{"formula": "InRb3Sb2", "sg": "Ibam", "xc": "HSE06", "calculated least direct gap [eV]": 1.24}
{"formula": "alpha-Mg2O7V2", "xc": "HSE06", "calculated least direct gap [eV]": 4.79}
{"formula": "Y3Ru(PO4)4", "sg": "P1", "xc": "HSE06", "calculated least direct gap [eV]": 3.27}
{"formula": "NaTa3O8", "sg": "Ibam", "xc": "HSE06", "calculated least direct gap [eV]": 4.44, "calculated band gap with spin-orbit coupling [eV]": 4.24}
{"formula": "GeMg4N4", "sg": "P-1", "xc": "HSE06", "calculated least direct gap [eV]": 2.68}
{"formula": "AgO8V3", "sg": "C2/m", "xc": "HSE06", "calculated least direct gap [eV]": 1.24, "calculated band gap with spin-orbit coupling [eV]": 1.10}
{"formula": "beta-Ga2O3", "sg": "C2/m", "xc": "HSE06", "calculated least direct gap [eV]": 4.15, "calculated band gap with spin-orbit coupling [eV]": 4.13, "experiment": "smallest direct gap 4.9 eV (β, ARPES), band gap 4.85 eV (300 K)"}
{"formula": "MgZn2S3", "sg": "Fdd2", "xc": "HSE06", "calculated least direct gap [eV]": 3.76}
{"formula": "GaO3Si", "sg": "P1", "xc": "HSE06", "calculated least direct gap [eV]": 4.64}
{"formula": "HfGeO4", "sg": "I41/amd", "xc": "HSE06", "calculated least direct gap [eV]": 6.29, "density [g/cm³]": 7.51, "energy above competing phases [meV/atom]": 10}
{"formula": "Al2GeN4Zn", "sg": "I-42m", "xc": "HSE06", "calculated least direct gap [eV]": 4.20, "calculated band gap with spin-orbit coupling [eV]": 4.19}
{"formula": "AgSbSe", "sg": "Pnma", "xc": "HSE06", "calculated least direct gap [eV]": 0.63, "calculated band gap with spin-orbit coupling [eV]": 0.47}
{"formula": "ZnIn4P4S", "sg": "R3m", "xc": "HSE06", "calculated least direct gap [eV]": 1.38, "calculated band gap with spin-orbit coupling [eV]": 1.33}
{"formula": "ordered Sn0.5Ge0.5O2", "sg": "I41md", "xc": "HSE06", "calculated least direct gap [eV]": 3.01}
{"formula": "MgSeTeZn", "sg": "R3m", "xc": "HSE06", "calculated least direct gap [eV]": 2.53, "calculated band gap with spin-orbit coupling [eV]": 2.24}
{"formula": "CsF6FeNi", "sg": "Imma", "xc": "r2SCAN+U", "calculated least direct gap [eV]": 2.40}
{"formula": "Br6Ga2Sr", "sg": "R3", "xc": "HSE06", "calculated least direct gap [eV]": 4.26, "calculated band gap with spin-orbit coupling [eV]": 4.19}
{"formula": "α-BiNbO4", "xc": "HSE06", "calculated least direct gap [eV]": 4.53, "density [g/cm³]": 7.24, "energy above competing phases [meV/atom]": -37, "experiment": "BiNbO4 (P-1): band gap 3.36 eV (powder, diffuse reflectance); BiNbO4 (phase not stated): density 7.297 g/cm³ (from XRD lattice parameters)"}
{"formula": "Li2O3Si", "sg": "Cmc21", "xc": "HSE06", "calculated least direct gap [eV]": 7.50}
{"formula": "Ag2CdGeTe3Se", "sg": "Cm", "xc": "HSE06", "calculated least direct gap [eV]": 0.61, "calculated band gap with spin-orbit coupling [eV]": 0.44}
{"formula": "CaLaMgO6Ta", "sg": "Pc", "xc": "HSE06", "calculated least direct gap [eV]": 5.91, "calculated band gap with spin-orbit coupling [eV]": 5.84}
{"formula": "GaLuO3", "sg": "P63/mmc", "xc": "HSE06", "calculated least direct gap [eV]": 4.56}
{"formula": "LiPS4Zn", "sg": "I-4", "xc": "HSE06", "calculated least direct gap [eV]": 4.26}
{"formula": "Ag2MgTe2", "sg": "P-3m1", "xc": "HSE06", "calculated least direct gap [eV]": 1.45}